| Crystal | Space group | Case | observed | Theory | Remark | Average volume per atom [Å³ per atom] |
|---|---|---|---|---|---|---|
| tetragonal Sc2CoIn | P4/mmm | - | - | DFT (r2SCAN) | - | 19.1 |
| YScIn2N4 | I-4m2 | - | - | hybrid DFT (HSE06) | - | 12.8 |
| cubic SnTiCl6 | Fm-3m | - | - | SevenNet-0 (machine-learned potential) | - | 36.2 |
| rhombohedral MgCN2 | R-3m | uniaxial strain ε = -3% along [0001] | - | r2SCAN+rVV10 | - | 10.6 |
| orthorhombic AuIn2 | Pnma | -3% (001) biaxial strain | unstrained AuIn2 (Fm-3m): volume = 22.91 Å³/atom (diffraction) | DFT-PBEsol | - | 21.4 |
| MgGaScSe2STe | P1 | - | - | DFT (r2SCAN) | - | 28.3 |
| orthorhombic Cr3Au5 | Cmmm | -3% (001) biaxial strain | - | PET-OMat-S (machine-learned potential) | not the ground state | 16.8 |
| VOBr3 | Aem2 | - | - | r2SCAN+D3(BJ) | - | 31.0 |
| V2SiGe | Pmmm | - | - | PET-OMAD-S (machine-learned potential) | - | 13.3 |
| orthorhombic YLuAu6 | Pmm2 | uniaxial strain ε = -0.75% along [001] | - | DFT-PBEsol | - | 18.8 |
| tetragonal SrCu2O2 | I4_1/amd | +0.5% (110) biaxial strain | - | rigid-ion Morse (force field) | doubtful: it relaxed to a cell whose proportions differ from the given one's by over 8% | 13.7 |
| tetragonal Ni2FeGaN | P4/mmm | - | - | PET-OMat-S (machine-learned potential) | - | 10.8 |